Simulation summary

Compound & Symmetry & System & Theory & Remark & Result & experiment \\
\hline
AgMn(PO4)2 & C2/m & - & r²SCAN+U & - & total magnetic moment per atom 0.0 μB per atom & - \\
hexagonal Ti₄AlC₃ & P6₃/mmc & - & isotropic Eliashberg theory in r²SCAN & - & superconducting Tc within the isotropic approximation to Eliashberg theory 0.0 K & - \\
orthorhombic Bi₂₄Nb₂O₄₁ & P222 & - & r2SCAN & - & density ρ 8.80 g cm⁻³; decomposition energy ΔEd (compound minus competing phases) 17 meV per atom; energy of cohesion 4.20 eV atom⁻¹ & - \\
tetragonal Sn₄SbTe₃ & I4/mmm & - & optB86b-vdW & - & E_f -0.2 eV atom⁻¹ & - \\
orthorhombic Mg₂CdZn₂Se₅ & Imm2 & - & HSE06 & - & theoretical smallest valence-to-conduction band separation at the same k-point 2.42 eV & - \\
tetragonal Hf₅Si₄ & P4₁2₁2 & - & r2SCAN & - & bulk modulus K 153 GPa & - \\
barite-type lead chromate & - & - & r²SCAN+rVV10 & - & density ρ 6.40 g cm⁻³; decomposition energy ΔEd (compound minus competing phases) 19 meV per atom; energy of cohesion 4.82 eV atom⁻¹ & density 6.21 g/cm³ (orthorhombic); PbCrO4 (P21/c): cohesive energy 2519.2 kJ/mol (standard enthalpy of atomisation at 298 K) \\
rhombohedral GST124 (GeSb₂Te₄) & R3m & - & Boltzmann equation in r²SCAN+D4 & - & r2SCAN BTE coherent share of κ_lat at 300 K 11.17 %; κl,avg (300 K, phonon BTE, r2SCAN) 1.34 W/m-K; average frequency-normalised phonon broadening at 300 K from r2SCAN including dispersion interactions 3.0 %; κ_lat along the lowest-conductivity axis (T = 300 K, r2SCAN+rVV10) 0.456 W/m-K; ratio of κL in the most conductive direction to that in the least conductive at 300 K (Boltzmann transport, r²SCAN) 3.91 & GeSb2Te4 (alloy, R-3m): thermal conductivity 1.4 W/(m K) (in the basal plane, 300 K, less the electrons' part, total conductivity less Wiedemann-Franz electronic part) \\
monoclinic Zr₄N₅ & C2/m & - & phonons alone in r²SCAN, at 300 K & - & electron λ_mfp (300 K, r2SCAN, any SOC correction applied) 3.9 nm; phonon-limited electrical resistivity at 300 K 87.95 uOhm cm & - \\
α-B2O3 & P3121 & - & AMSET (on r²SCAN's bands) & - & electron mobility in the photodiode 12.7 cm2/V·s; μh (photodiode) 3.1 cm2/V·s & - \\
orthorhombic BaNb₈O₁₄ & Pbam & (110) surface & r2SCAN & may be polar & surface energy γ 1.3 J m-2 & - \\
LiB6 & Pm-3m & (211) surface & r2SCAN & - & surface energy γ 1.4 J m-2 & - \\